MgNiFeRuO6 [R3] / HSE06 / calculated band gap: 2.25 eV
monoclinic BaYCuO3 [C2/m] / r²SCAN / mass density: 5.55 g cm⁻³ / decomposition energy (negative if stable): 79 meV atom⁻¹ / atomisation energy per atom: 5.73 eV per atom
rhombohedral Tl7InO12 [R-3] / HSE06 / calculated band gap: 0.48 eV
triclinic HfCO4 [P-1] / r2SCAN+rVV10 / mass density: 5.42 g cm⁻³ / decomposition energy (negative if stable): 59 meV atom⁻¹ / atomisation energy per atom: 6.86 eV per atom
monoclinic As2TeSeS [Cc] / optB86b-vdW / magnetic moment: 0.00 Bohr magnetons per atom
rhombohedral Ba3La2Sb4 [R3] / r²SCAN / heat of formation: -1.32 eV per atom
triclinic Mg3MoN4 [P1] / r²SCAN / mass density: 4.56 g cm⁻³ / decomposition energy (negative if stable): 94 meV atom⁻¹ / atomisation energy per atom: 4.65 eV per atom
rhombohedral TiMn2 [R-3m], double counting: fixed, bands: pbesol, kelvin: 600 / PBEsol+DMFT at 600 K with a fixed double counting, paramagnetic / PM-state E_gap (DMFT): 0.0 eV / effective mass enhancement from dynamical mean-field theory: 1.90 / linear specific-heat coefficient γ (DMFT, per f.u.): 27.8 mJ/(mol K²) / maximum persistent local moment μ_loc (one Cartesian component, paramagnetic DMFT): 1.00 Bohr magnetons / maximum DMFT instantaneous local moment √⟨m_z²⟩: 2.29 Bohr magnetons
orthorhombic Bi2IrO7 [Imma] / r2SCAN+rVV10 / heat of formation: -0.82 eV per atom
trigonal Cs2SrCdI6 [P-3m1] / r2SCAN+rVV10 / atomic volume: 45.2 Å^3/atom
orthorhombic Ag3RhHfO5 [Cmcm] / r²SCAN / heat of formation: -1.31 eV per atom
tetragonal SrMg3In [I4/mmm] / r²SCAN / mass density: 3.31 g cm⁻³ / decomposition energy (negative if stable): -4 meV atom⁻¹ / atomisation energy per atom: 2.13 eV per atom / total DOS at the Fermi energy: 0.34 per eV per atom
cubic TiMnFe4 [F-43m] / r²SCAN / atomic volume: 12.9 Å^3/atom
cubic MoIrAl3 [Fm-3m] / r²SCAN / calculated band gap: 0.00 eV
monoclinic MoRh2Cu [P21/m] / r²SCAN / mass density: 11.14 g cm⁻³ / decomposition energy (negative if stable): 40 meV atom⁻¹ / atomisation energy per atom: 5.25 eV per atom / total DOS at the Fermi energy: 0.61 per eV per atom
AgCuFe2Se4 [I-4] / HSEsol / atomic volume: 22.2 Å^3/atom
ZrMoN2 [P63/mmc] / r²SCAN / heat of formation: -0.94 eV per atom
calcite-type indium borate / r²SCAN / calculated band gap: 3.58 eV; vs lab value: band gap 5.3 eV (calcite type, powder)
rhombohedral ZrNb2CrFe4 [R3m] / r²SCAN / magnetic moment: 0.00 Bohr magnetons per atom
monoclinic Rh3Te8 [P2/m] / r²SCAN / atomic volume: 25.8 Å^3/atom
orthorhombic Y2Th2Cr8Al5GeC6 [Amm2] / r²SCAN / heat of formation: -0.32 eV per atom
CaAgCoF6 [P212121] / r2SCAN+U / calculated minimum direct energy gap: 1.20 eV
tetragonal TbFe2Ge2 [I4/mmm] / r²SCAN (remark: 4f moments left out) / magnetic moment: 1.06 Bohr magnetons per atom; vs lab value: saturation moment per atom 1.7 μB (in a saturating field, along c, 2 K, SQUID magnetisation at 70 kOe)
cubic Y2Mn2O7 [Fd-3m] / r²SCAN / atomic volume: 11.0 Å^3/atom; vs lab value: volume 11.06 Å³/atom (298 K, diffraction)